Calculated properties

Task: estimate the optPBE-vdW result for a (100) film of Fe10Si (about 10 Å thick).
Answer: average DOS within approximately ±0.2 eV of the Fermi level 0.991 states/eV per atom, spin polarisation near the Fermi level -14.12 % and maximum site-projected spin moment 2.796 Bohr magnetons

Q: What does r2SCAN meta-GGA give for a Bi-on-Pt substitution in CuPtF₆ (R3̄) (1 in 4)?
A: The substitution energy is -4.13 eV.

Q: What does DFT (PBEsol) give for Zr2NbCo4Ge4 (Imm2)?
A: The average DOS within approximately ±0.4 eV of the Fermi level is 0.703 states/eV per atom, the GH is 96.18 GPa, the VRH Young's modulus is 247.1 GPa, the maximum zone-centre phonon frequency ω_max of the modelled cell is 313.2 1/cm, the energy of mixing ΔE_mix (reference states: Nb₃Co₄Ge₄ and Zr₃Co₄Ge₄, both in space group Immm) is -10.85 meV atom⁻¹ and the Poisson's ratio (Voigt–Reuss–Hill average) is 0.284.

Task: estimate the TM result for a neutral Cu vacancy (8-fold site) in MnCu₃Al₄ (P4/mmm) (32-atom cell, from the pure elements) (remark: doubtful: it includes the strain energy of another functional's geometry).
Answer: E_form 0.44 eV

Task: estimate the r2SCAN meta-GGA result for Pt₂Ni₃ (110) (I4/mmm) (3.8 Å film).
Answer: nearest-neighbor distance averaged over all atoms 2.398 Å, slab thickness d between the centres of the outermost atoms 1.911 Å and separation of the closest pair of atoms 2.332 Å

Q: What does r2SCAN meta-GGA give for Cs₂MnBr₆ (Fm3̄m) (remark: doubtful)?
A: The direction-averaged hole mass mh (harmonic mean) is 1.409 m0.

Q: What does DFT (PBEsol) give for a neutral Zn vacancy in Cu₉ZnGa₂ (P4/mmm) (48-atom cell)?
A: The average DOS within approximately ±0.4 eV of the Fermi level is 0.298 states/eV per atom.

Q: What does EAM (force field) give for Co₄NiCu₂ (R3̄m)?
A: The K0 is 155 GPa.

Q: What does SCAN+rVV10 give for a neutral Sn vacancy in Ag6SnSb (P4/mmm) (32-atom cell, from the pure elements) (remark: doubtful: it includes the strain energy of another functional's geometry)?
A: The E_form is 1.15 eV.

Q: What does optPBE-vdW give for ordered Hf₀.₅Ti₀.₅Se₁.₂₅Te₀.₇₅ (Pm) (remark: doubtful: it includes the strain energy of another functional's geometry)?
A: The formation energy is -1.06 eV atom⁻¹.

Q: What does r2SCAN meta-GGA give for a Ca-on-Mg substitution (site 1 of 2) in SrMg₂Rh (R3m) (1 in 16)?
A: The substitution energy is 0.28 eV.

Task: estimate the HSE06 hybrid DFT result for Ga5BAs6 (P1).
Answer: computed largest gap near EF 0.881 eV and computed HOMO-LUMO gap 0.881 eV

Experiment gives Mg0.25Zn0.75O (alloy, wurtzite, P63mc) a band gap of 3.8 eV (film, 300 K, optical absorption).
Q: What does HSEsol give for ordered Mg₀.₂₅Zn₀.₇₅O (C2/m)?
A: The computed direct band gap is 2.995 eV.

Q: What does DFT-LDA give for a Hg-on-Al substitution in NiAs-type AlAs (P6₃/mmc) (1 in 18)?
A: The average DOS within approximately ±0.4 eV of the Fermi level is 0.245 states/eV per atom.

Q: What does BEEF-vdW give for the (001) surface of HfB (Cmcm) (11.2 Å film)?
A: The average DOS within approximately ±0.2 eV of the Fermi level is 0.583 states/eV per atom.

Task: estimate the r2SCAN meta-GGA result for AgPdAl₃ (P3m1).
Answer: average DOS within approximately ±0.4 eV of the Fermi level 0.188 states/eV per atom and energy of mixing ΔE_mix (reference states: Ag₂Al₃ and Pd₂Al₃, both in space group P3̄m1) -38.25 meV atom⁻¹

Task: estimate the PET-OMat-S (machine-learned potential) result for TiTa₂Mo₃ (110) (P4/mmm) (4.5 Å film).
Answer: specific surface energy 2.34 J/m^2

Q: What does HSE06 hybrid DFT give for an O-on-F substitution in scheelite-type LiBiF₄ (1 in 16)?
A: The substitution energy is 4.01 eV.

Q: What does BLYP give for Y₂IrNi (Fm3̄m) (remark: doubtful: it includes the strain energy of another functional's geometry)?
A: The formation energy is -0.77 eV atom⁻¹.

Task: estimate the PET-OMat-S (machine-learned potential) result for Zr₂GaSe₃S (C2/m).
Answer: volume per atom 26.1 Å3/atom

Q: What does DFT-LDA give for MgPtCuIn (110) (F4̄3m) (9.0 Å film) (remark: doubtful: it includes the strain energy of another functional's geometry)?
A: The specific surface energy is 1.29 J/m^2.

Task: estimate the HSE06 hybrid DFT result for Ta₂NbWSi₈ (P2/m).
Answer: average DOS within approximately ±0.4 eV of the Fermi level 0.192 states/eV per atom

Q: What does HSE06 hybrid DFT give for a neutral Ga vacancy in Sc₃GaO (P6₃/mmc) (30-atom cell)?
A: The average DOS within approximately ±0.4 eV of the Fermi level is 0.735 states/eV per atom.

Task: estimate the DFT (PBEsol) result for FePt₂Ni (100) (I4̄m2) (9.3 Å film).
Answer: magnetic moment 1.12 μB/atom

Task: estimate the BEEF-vdW result for a C-on-O substitution in LaYSbO₂ (I4mm) (1 in 10).
Answer: average DOS within approximately ±0.4 eV of the Fermi level 0.358 states/eV per atom

Task: estimate the PBEsol+DMFT result for a Rh-on-In substitution in orthorhombic InS (25% Rh).
Answer: max. long-lived d moment (PM state) 0.121 Bohr magnetons and largest instantaneous d-shell magnetic moment 1.228 Bohr magnetons

Q: What does r2SCAN meta-GGA give for a neutral Ba vacancy in BaMnRhP2 (I-4m2) (25-atom cell, from the pure elements) (remark: doubtful: it includes the strain energy of another functional's geometry)?
A: The E_form is 2.34 eV.

Task: estimate the DFT (PBEsol) result for CaNiGa4 (Pmma).
Answer: formation energy -0.44 eV atom⁻¹

Task: estimate the HISS result for Ta₃W₂N₅ (P6̄m2).
Answer: average DOS within approximately ±0.4 eV of the Fermi level 0.311 states/eV per atom

Q: What does r2SCAN+rVV10 give for RuIr₂Co₂ (0001) (R3̄m) (10.5 Å film)?
A: The magnetic moment is 1.28 μB/atom.

Q: What does GW (G₀W₀@r2SCAN) give for a P-on-N substitution (site 5 of 6) in Zn₃Al₂Zr₃N₈ (Cm) (1 in 16)?
A: The computed largest gap near EF is 2.182 eV and the computed HOMO-LUMO gap is 2.182 eV.

Q: What does MS0 give for a (110)-oriented film of CaLaS₂ (about 12 Å thick ({100} on the underlying cubic axes), with Sr for the outermost Ca)?
A: The average DOS within approximately ±0.2 eV of the Fermi level is 0.332 states/eV per atom.